Simulation summary

Ge4O16Si2SnTi (Pmm2, #25)
functional: r2SCAN
enthalpy of formation: -2.3 eV atom⁻¹

Al2FeCo3 intermetallic (P-3m1, #164)
functional: PBEsol
average volume per atom: 11 Å³/atom

MgAg intermetallic (Pm-3m, #221)
functional: MACE-MPA-0 (machine-learned potential)
average volume per atom: 18 Å³/atom
observed: volume 18.00 Å³/atom (diffraction)

CuPt-ordered Ga2PAs (R3m), neutral P vacancy, 28-atom cell, from the pure elements
functional: SCAN
remark: doubtful: it includes the strain energy of another functional's geometry
E_f: 3.8 eV